Computed values

[r2SCAN] NbAuAl2 in P4/mmm: formation energy = -0.46 eV/atom
[r²SCAN+rVV10] Sr5Sb3 in P63/mcm: formation energy = -1.22 eV/atom
[r²SCAN+rVV10] Hf2TcIn in Fm-3m (remark: with most of the surface rearranged): mean surface energy of the equilibrium shape = 1.84 J/m², flatness of the equilibrium shape = 1, elongation of the equilibrium shape = 1, sphericity of the equilibrium shape = 0.96, formation energy of a 5 nm particle = -0.011 eV per atom
[r²SCAN+rVV10] Ag2WSe4 in I-42m: formation energy = -0.23 eV/atom
[r²SCAN+rVV10] InGa7N8 in Cm: magnetic moment = 0.00 μB/atom
[r2SCAN] HfTiRu2(212) in P4/mmm: work function = 3.57 eV
[r2SCAN] GdCd3 in P6_3/mmc: mean energy of a set of vacancies = 1.10 eV
[r²SCAN+rVV10] K2TeCl4 in I4/mmm: volume = 29.8 Å³/atom
[HSE06+D3] CdZn4Se5 in I-4m2: calculated band gap = 2.22 eV [experimental value: Cd0.2Zn0.8Se (alloy, zincblende, F-43m): band gap = 2.37 eV (film, 300 K, spectroscopic ellipsometry)]
[r2SCAN] Sr16Sc31SbO64 in Cm: calculated band gap = 2.00 eV
[r2SCAN] DyRu2B in Pnma: density = 10.50 g/cm³, energy above competing phases = 12 meV/atom, states at Fermi level = 0.33 per eV per atom
[r²SCAN+rVV10] Cu2GeTe2S in Cc: volume = 23.3 Å³/atom
[r2SCAN] SmPdIn in P-62m: shear modulus = 24 GPa, Young's modulus = 67 GPa
[r2SCAN] Ti4C3 in C2/m, dilute solid solution of rhodium: heat of solution of Rh = 1.46 eV, heat of solution of Rh at saturation = 2.84 eV, change of volume by one atom of Rh = 14.8 Å³
[r2SCAN] Sc5SiTe5(101) in C2/m: surface energy = 0.49 J/m2
[r2SCAN] LaAsO3(11-1) in P2_1/m: surface energy = 0.46 J/m2
[r²SCAN+rVV10] BaGa2Te2Se2 in Cccm: density = 5.09 g/cm³, energy above competing phases = 19 meV/atom, cohesive energy = 3.76 eV/atom
[r2SCAN] Sc5CN4 in I4/m: shear modulus = 139 GPa, Young's modulus = 338 GPa
[r²SCAN+U] Rb2V3O8 in P4bm: density = 3.38 g/cm³, energy above competing phases = -25 meV/atom
[r2SCAN] La2Pd2O7 in Fd-3m: formation energy = -2.03 eV/atom
[r2SCAN] Ru2VIn in Fm-3m, (311) surface: surface energy = 2.31 J/m2
[PBEsol] Sc4C2As in Cmcm: bulk modulus = 122 GPa
[HSE06] Zn2InPN4 in Pc: magnetic moment = 0.00 μB/atom
[a learned potential, on slabs that it relaxed and DFT didn't] Co21Ge2B6 in Fm-3m: mean surface energy of the equilibrium shape, from slabs that a learned potential relaxed and DFT didn't = 2.78 J/m², share of the equilibrium shape on its main form of face, from slabs that a learned potential relaxed and DFT didn't = 28 %, flatness of the equilibrium shape, from slabs that a learned potential relaxed and DFT didn't = 1, elongation of the equilibrium shape, from slabs that a learned potential relaxed and DFT didn't = 1, sphericity of the equilibrium shape, from slabs that a learned potential relaxed and DFT didn't = 0.97